* L12 Au3Pd: EAM (force field) bulk modulus 174 GPa
* TiNbCu2 in Pmm2, at 2 GPa: r2SCAN calculated band gap 0.00 eV
* simple cubic As: PBE Poisson's ratio (Hill average) 0.288, longitudinal speed of sound in a polycrystal 4.623 km/s, transverse speed of sound in a polycrystal 2.522 km/s, elastic Debye temperature 306.1 K; vs measured: As (phase not stated): Debye temperature 282 K (calorimetric, near 0 K, from T^3 law)
* ordered W0.5Mo0.5O3, atomically thin sheet, biaxial strain ε∥ = -1.6%: PBEsol (remark: doubtful) electron affinity 8.68 eV
* BaBiSr in I4/mmm, -2% (001) biaxial strain: PBEsol lattice constant a 4.964 Å, lattice constant c 18.73 Å, density 6.246 g/cm³, mean distance to the nearest neighbour 3.416 Å, shortest distance from Bi to its first shell of neighbours 3.369 Å, longest distance from Bi to its first shell of neighbours 3.597 Å
* BiO6Sr2Ti in P4/mmm, at the lattice parameters of Sr2TiNbO6: optB88-vdW density of states within about 0.2 eV of the Fermi level 0.084 states/eV per atom
* InGaAsSb in Pmm2, +1.6% biaxial strain in the (100) plane, other dimensions held: r²SCAN+rVV10 calculated band gap 0.00 eV
* O6PbSnTi2 in P4/mmm: LDA hole mass (harmonic mean over directions) 0.353 m_e
* In5IrLa in P4/mmm, +0.8% (001) biaxial strain: LDA (VWN)+SOC calculated band gap 0.00 eV
* rock-salt InN in Fm-3m: PET-MAD-S 1.6 (machine-learned potential) shear modulus (Hill average) 105.7 GPa, Young's modulus (Hill average) 266.7 GPa, Poisson's ratio (Hill average) 0.262, longitudinal speed of sound in a polycrystal 6.209 km/s, transverse speed of sound in a polycrystal 3.527 km/s, elastic Debye temperature 501.8 K; vs measured: InN (P63mc): Debye temperature 660 K (298 K)
* ordered Al0.75Ga0.25P in Cm: PET-MAD-S 1.6 (machine-learned potential) volume 20.5 Å³/atom
* CuF2 in Pbca, -1% axial strain in the [100] direction: r²SCAN+rVV10 volume 10.7 Å³/atom; vs measured: unstrained CuF2 (P21/c): volume 11.45 Å³/atom (diffraction)